First-principles data

## AlN with 3% GaN, doped with 10^15.8 cm⁻³ Mg and 10^19 cm⁻³ In, grown at 1100 °C with anion share 1
VASP (PBEsol with hybrid band edges) results
acceptor level above the valence band maximum: 1.20 eV

## Pb2Bi2O2S3 (C2/m)
r2SCAN+rVV10 results
total magnetic moment per atom: 0.00 μB/atom

## CdSO4 (Cmcm, orthorhombic)
DFT-r2SCAN results
volume per atom: 13.2 Å3/atom
experiment: CdSO4 (Pmn21): volume = 12.12 Å³/atom (diffraction)

## Cl$_4$N$_3$Na$_5$ (R$\bar{3}$m)
DFT-r2SCAN results
E$_f$: -1.43 eV/atom

## InP containing 9×10¹⁴ Zn atoms/cm³ and strained by +0.53%
effective-mass theory with HSE06 parameters and dopant level results
binding energy E$_b$: 36.7 meV
r.m.s. radius: 2.73 nm

## BrEu$_2$Ir$_2$ (P$\bar{6}$m2)
DFT-r2SCAN results
remark: the magnetic order is undecided
total magnetic moment per atom: 2.57 μB/atom

## CaGe$_2$P$_2$ (R$\bar{3}$m)
r2SCAN+rVV10 results
E$_f$: -0.50 eV/atom

## Ge$_3$Nb$_2$Ti$_3$ (P6$_3$/mcm)
DFT-r2SCAN results
total magnetic moment per atom: 0.00 μB/atom